DFT results

Calculations on Sr3Cu2Ga7 (C2/m) with DFT-PBEsol yield a mean atomic volume of 20 Å^3/atom.

With DFT-PBEsol, we obtain for K2NiF4-type barium orthostannate a mean atomic volume of 16 Å^3/atom. In experiments on it, the volume is 16.17 Å³/atom (diffraction).

Calculations on PdCuGa (I4mm) with WC yield a mean atomic volume of 14 Å^3/atom.

Calculations on HfPd2Si2 (I4/mmm) with DFT-PBEsol yield a mean atomic volume of 15 Å^3/atom.